Simulation summary

| compound | space group | theory | remark | result | measured |
|---|---|---|---|---|---|
| rubidium manganese bromide | No. 221 | DFT-r2SCAN | - | mean atomic volume 30.4 Å³ per atom | RbMnBr3 (P63/mmc): volume 31.55 Å³/atom (diffraction) |
| CaGe2F6 | No. 84 | DFT-PBE | - | mean atomic volume 25.9 Å³ per atom | - |
| lithium tetrafluoroaurate | No. 15 | DFT-r2SCAN | - | bulk modulus K 31 GPa | - |
| W2PbO7 | No. 42 | DFT-r2SCAN | - | density 8.80 g/cm^3; signed distance to the hull of all other phases (positive above) 141 meV atom⁻¹; E_coh 5.90 eV atom⁻¹ | - |
| TaAlP2N6 | No. 15 | DFT-r2SCAN | - | density 6.02 g/cm^3; signed distance to the hull of all other phases (positive above) 34 meV atom⁻¹; E_coh 5.60 eV atom⁻¹ | - |
| AlGeSe | No. 166 | r²SCAN+rVV10 | - | density 4.08 g/cm^3; E_coh 4.08 eV atom⁻¹ | - |
| Co2PdInSe4 | P-42m | DFT-r2SCAN | - | density 5.87 g/cm^3; E_coh 3.60 eV atom⁻¹; total density of states (TDOS) at E_F 0.501 per eV per atom | - |
| CuSr5F12 | No. 38 | DFT-r2SCAN | - | largest atomic magnetic moment 0.74 Bohr magnetons; μ_0M_s 0.00 T; energetic preference for ferromagnetism over the lowest-lying alternative ordering -6 meV per magnetic atom | - |
| Hg2BaO2Cl2 | No. 65 | DFT-HSE06 | - | magnetization M 0.00 Bohr magnetons per atom | - |
| IrOs2Nb(110) | No. 63 | DFT-r2SCAN | - | γ_surf 2.94 J/m² | - |
| Os2BaO6 | No. 162 | DFT-r2SCAN | - | mean atomic volume 15.2 Å³ per atom | - |
| CoIBr | No. 9 | r²SCAN+U+rVV10 | - | theoretical smallest direct gap 2.42 eV | - |
| Co5Cs8O14 | No. 150 | r²SCAN+U | the magnetic order is undecided | largest atomic magnetic moment 2.83 Bohr magnetons; μ_0M_s 0.08 T; energetic preference for ferromagnetism over the lowest-lying alternative ordering -276 meV per magnetic atom | - |
| Ra2AcSbO6 | I4/m | r²SCAN, harmonic | - | lowest zone-centre optical mode frequency calculated with r2SCAN (negative if imaginary) -2 cm⁻¹; r2SCAN maximum zone-center phonon frequency without the nonanalytic correction 709 cm⁻¹; min. cell-doubling phonon freq. (r2SCAN, imaginary as negative) 45 cm⁻¹; highest lattice vibrational frequency from the r2SCAN meta-GGA 709 cm⁻¹ | - |
| ZnNi2LaSi | No. 107 | DFT-r2SCAN | - | bulk modulus K 99 GPa | - |
| rhombohedral BiI3 | R-3 | DD-r²SCANH with spin-orbit coupling | - | DD-r²SCANH E_g(min. direct) − E_g(fundamental) 0.09 eV | - |
| potassium chromite | No. 194 | DFT-PBE | - | mean atomic volume 12.2 Å³ per atom | KCrO2 (R-3m): volume 11.97 Å³/atom (diffraction) |
| ordered Ba0.75Sr0.25O | No. 139 | DFT-HSE06 | - | theoretical smallest direct gap 3.54 eV | - |
| monoclinic hafnium molybdate | No. 15 | r²SCANh | - | magnetization M 0.00 Bohr magnetons per atom | - |
| PbS | P21/m | DFT-r2SCAN | - | theoretical VBM–CBM gap 1.44 eV | PbS (Fm-3m): band gap 0.42 eV (300 K) |
| Cr2Y2O7 pyrochlore | - | DFT-r2SCAN | - | E_f -2.97 eV atom⁻¹ | - |
| LuAlB2O6 | No. 5 | DFT-r2SCAN | - | mean atomic volume 9.8 Å³ per atom | - |
| Y2MgSi2 | P4/mbm | DFT-r2SCAN | - | bulk modulus K 81 GPa | - |
| GeAs4Te4 | No. 164 | r²SCAN+rVV10 | - | magnetization M 0.00 Bohr magnetons per atom | - |
| Bi3O3SF | P4/nmm | r²SCAN+rVV10 | - | E_f -1.45 eV atom⁻¹ | - |
| VNaRb2O4 | No. 11 | DFT-r2SCAN | - | magnetization M 0.00 Bohr magnetons per atom | - |
| LiAlSi2O6 | C222 | r²SCAN+rVV10 | - | mean atomic volume 12.9 Å³ per atom | LiAlSi2O6 (C2/c): volume 9.71 Å³/atom (54 K, diffraction) |
| ScYAg2O4 | No. 58 | DFT-PBE | - | E_f -2.26 eV atom⁻¹ | - |
| CaCu5-type lanthanum pentanickel | No. 191 | DFT-PBE | - | E_f -0.28 eV atom⁻¹ | formation enthalpy -158.9 kJ/mol (CaCu5 type) |
| orthorhombic cadmium metastannate | - | DFT-r2SCAN | - | bulk modulus K 186 GPa | CdSnO3 (phase not stated): bulk modulus 185 GPa |
| RuNaO2 | No. 227 | DFT-r2SCAN | - | magnetization M 0.25 Bohr magnetons per atom | - |
| WGa2PtO6 | No. 65 | DFT-r2SCAN | - | largest atomic magnetic moment 0.63 Bohr magnetons; μ_0M_s 0.00 T; energetic preference for ferromagnetism over the lowest-lying alternative ordering -47 meV per magnetic atom | - |